DFT results

r2SCAN predicts that CsCl-type AlIr (external pressure of 16 GPa) (remark: without LO-TO splitting) has a top optical phonon of 335 cm-1.
Measurements on unstrained InSe (P63/mmc) find a highest zone-centre phonon of 227 cm⁻¹ (micro-Raman at room temperature). LDA gives beta-InSe (under uniaxial strain of -2% in the [0001] direction) (remark: without LO-TO splitting) a top optical phonon of 236 cm-1.
PET-OMat-S (machine-learned potential) gives InCd2Sc3 (space group P4/mmm) (remark: without LO-TO splitting) a top optical phonon of 194 cm-1.
HSE06 predicts that Al6Ga2Rh (space group P-62m) (remark: without LO-TO splitting) has a top optical phonon of 314 cm-1.
MACE-MPA-0 (machine-learned potential) predicts that Ca4Zr3O10 (space group I4/mmm) (remark: without LO-TO splitting) has a top optical phonon of 793 cm-1.
SevenNet-0 (machine-learned potential) gives LaScO3 (space group P2/c) (remark: without LO-TO splitting) a top optical phonon of 585 cm-1.
PET-MAD-S 1.6 (machine-learned potential) gives RuZr3Hf3Sb2 (space group P-62m) (remark: without LO-TO splitting) a top optical phonon of 189 cm-1.
SevenNet-l3i5 (machine-learned potential) gives Ti2ZrHfSi8 (space group Pm) (remark: without LO-TO splitting) a top optical phonon of 393 cm-1.
PET-OMAD-S (machine-learned potential) predicts that In4Al3As4Bi3 (space group R3m) (remark: without LO-TO splitting) has a top optical phonon of 334 cm-1.
r2SCAN predicts that In2ZnTi (space group P4/mmm) (remark: without LO-TO splitting) has a top optical phonon of 239 cm-1.
PBEsol gives Ir4FeLa2Ge3 (space group P-4m2) (remark: not the ground state; without LO-TO splitting) a top optical phonon of 272 cm-1.
PBEsol gives TlCr5V6 (space group Immm) (remark: without LO-TO splitting) a top optical phonon of 328 cm-1.
BEEF-vdW gives In2CaO4 (space group Fd-3m) (remark: without LO-TO splitting) a top optical phonon of 563 cm-1.
MACE-MPA-0+D3(BJ) (machine-learned potential) gives HfLi2Br6 (space group P-31m) (remark: without LO-TO splitting) a top optical phonon of 304 cm-1.
PET-OMat-S (machine-learned potential) predicts that InGeSb (space group R3m) (remark: without LO-TO splitting) has a top optical phonon of 169 cm-1.
MACE-MPA-0 (machine-learned potential) predicts that Ga2Co (space group Fddd) (remark: without LO-TO splitting) has a top optical phonon of 275 cm-1.
HSE12 predicts that Al2W2Ti (space group P4/mbm) (remark: without LO-TO splitting) has a top optical phonon of 546 cm-1.
PBEsol gives CsKPdSe2 (space group Imm2) (remark: without LO-TO splitting) a top optical phonon of 235 cm-1.
PET-OMAD-S (machine-learned potential) predicts that Ga3Ag4MgSr2 (space group P-4m2) (remark: without LO-TO splitting) has a top optical phonon of 224 cm-1.
PET-OMat-S (machine-learned potential) predicts that Hg4Mg2Se4TeS (space group Cm) (remark: without LO-TO splitting) has a top optical phonon of 319 cm-1.
PET-MAD-S 1.6 (machine-learned potential) gives InBi2S4I (space group C2/m) (remark: without LO-TO splitting) a top optical phonon of 283 cm-1.
In the lab, unstrained TiSrO3 (cubic perovskite, Pm-3m) shows a highest zone-centre phonon of 546 cm⁻¹ (earlier experimental reports). PBEsol predicts that tetragonal TiSrO3 (under biaxial strain of -2% in the (001) plane) (remark: without LO-TO splitting) has a top optical phonon of 840 cm-1.
SevenNet-l3i5 (machine-learned potential) gives Ga2CaSb (space group P4/mmm) (remark: without LO-TO splitting) a top optical phonon of 155 cm-1.
rVV10 predicts that C38H22 (space group P21/c) (at 1 GPa) (remark: without LO-TO splitting) has a top optical phonon of 3152 cm-1.